Calculated properties

- ordered WTe1.5S0.5 (Cm, monoclinic): DFT (LDA) mean electron effective mass 0.62 electron masses
- Sr3LiSbO6 (R-3c, rhombohedral), neutral Li_Sr, 44-atom cell: DFT (r2SCAN) net spin moment of the cell 1 μB, largest spin moment on one atom 0.073 μB
- Ni4MoV (C2/m, monoclinic): PET-OMat-S (machine-learned potential) volume 12 Å³ per atom
- MoWS2Se2, sheet: DFT (r2SCAN) (remark: doubtful) ionization potential 6.1 eV
- GaSe (P-6m2, hexagonal), freestanding sheet, 2 layers: HSE06@PBE calculated band gap 2.2 eV [measured: GaSe (single tetralayer (Se-Ga-Ga-Se), P-6m2): optical gap 3.3 eV (monolayer, cathodoluminescence)]
- ZrTiS4 (P21/m): DFT (PBE) volume 19 Å³ per atom
- epsilon-HfH2 (I4/mmm): optB88-vdW density of states within about 0.4 eV of the Fermi level 0.205 states/eV per atom
- skippenite (Bi2Se2Te): PBEsol+D3 (remark: doubtful: it includes the strain energy of another functional's geometry) formation energy -0.3 eV per atom [measured: formation enthalpy -128 kJ/mol]
- fluorite-type CoSi2 (Fm-3m): MACE-MPA-0 (machine-learned potential) formation energy -0.5 eV per atom [measured: formation enthalpy -102.9 kJ/mol]
- InSc2N3 (P-3m1, trigonal), under +3% of biaxial strain in the (0001) plane ({111} on the underlying cubic axes): DFT (PBEsol) calculated widest gap near the Fermi level 1.020 eV, calculated gap between filled and empty levels 1.020 eV
- PbCdNi2 (P-6m2, hexagonal): DFT (PBEsol) density of states within about 0.4 eV of the Fermi level 0.575 states/eV per atom
- La4N3H3(100) surface (P2/m, monoclinic), 6.0 Å film: DFT (PBE) electron affinity 2.0 eV
- AlIn3P2AsSb (Pm): PET-OMat-S+D3(BJ) (machine-learned potential) volume 27 Å³ per atom
- Ga2InAl3N6 (P1, triclinic), Fe_Al (site 2 of 3), 1 in 9: r2SCAN+rVV10 net spin moment of the cell 5 μB, largest spin moment on one atom 3.624 μB
- ordered Si0.5Ge0.25Sn0.25 (P3m1, trigonal), Ga_Si (next to 3 Si and 1 Sn), 12.5% Ga: DFT (PBE) density of states within about 0.4 eV of the Fermi level 0.142 states/eV per atom
- zinc-blende MgSe(110) surface, 8.4 Å film: DFT (PBEsol) electron affinity 3.5 eV